r2SCAN+D3(BJ) predicts that the scandium silver sulfide ScAgS2 in R-3m has a mean electron mass of 0.42 electron masses.

r2SCAN+SOC predicts that CsBaIrH6 in F-43m has a hole mass (harmonic mean over directions) of 7.367 m_e.

PBEsol+DMFT predicts that Ti2O in Pnnm (on the lattice of Zr2O) has a largest lasting moment of a d shell in the paramagnet of 0.151 μB, a largest instantaneous moment of a d shell of 1.625 μB and a mass enhancement of the quasiparticles of 1.337.

DFT (PBEsol) predicts that the strontium cadmium oxide Sr2CdO3 in Immm has a static permittivity of 35.3.

DFT (LDA) gives the strontium yttrium silver telluride SrYAgTe3 in Cmcm (remark: doubtful: it includes the strain energy of another functional's geometry) an energy of formation of -1.20 eV per atom.

GW (G0W0 from HSE06) gives CaCu2SiO4 in I-42m (remark: doubtful: differences from other cells or methods may come from unequal k-meshes, smearings or other settings) a computed smallest direct gap of 2.750 eV.

In experiments on Zr2Si (I4/mcm), the volume is 19.39 Å³/atom (diffraction). DFT (LDA) predicts that the zirconium silicide Zr2Si in I4/mcm has a volume of 18.4 Å³ per atom.

rVV10 gives NbReS3Se in P3m1 a bulk modulus of 53 GPa.

MACE-MPA-0 (machine-learned potential) predicts that the potassium scandium chloride K3ScCl6 in R-3 (uniaxially strained by +1.6% along [0001]) has a lowest optical phonon at the zone centre (negative if imaginary) of 44.22 cm⁻¹.

hybrid DFT (HSE06) predicts that Mg2Cd3S4Se in R3m (+1.5% biaxial strain in the (10-10) plane) has a computed smallest direct gap of 1.958 eV, an energy relative to the unstrained cell of 2.913 meV/atom and a mean in-plane stress, positive in tension of 1.242 GPa.

DFT (PBEsol) predicts that the strontium yttrium scandium oxide Sr4YSc7O16 in Pm has a volume of 12.5 Å³ per atom.

DFT (PBEsol) gives the strontium iron cobalt phosphide SrFeCoP2 in I-4m2 an elastic constant C33 of 112.8 GPa, an elastic constant C44 of 54.19 GPa, a Poisson's ratio (Hill average) of 0.236, a longitudinal speed of sound in a polycrystal of 5.856 km/s, a transverse speed of sound in a polycrystal of 3.441 km/s and an elastic Debye temperature of 452.0 K.

DFT (r2SCAN) predicts that Ti3Mg2 intermetallic in R-3m has a volume of 18.9 Å³ per atom.

When Ru (hcp, P63/mmc) is measured, the bulk modulus is 320.8 GPa. PET-OMAD-S (machine-learned potential) gives face-centered cubic Ru a bulk modulus of 327 GPa.

PET-MAD-S 1.6+D3(BJ) (machine-learned potential) gives ordered Zn0.25Cd0.75S0.5Te0.5 in Cm an energy of formation of -0.68 eV per atom.

r2SCAN+SOC gives Rb2K2AuICl2 in P2/m an energy of formation of -1.59 eV per atom.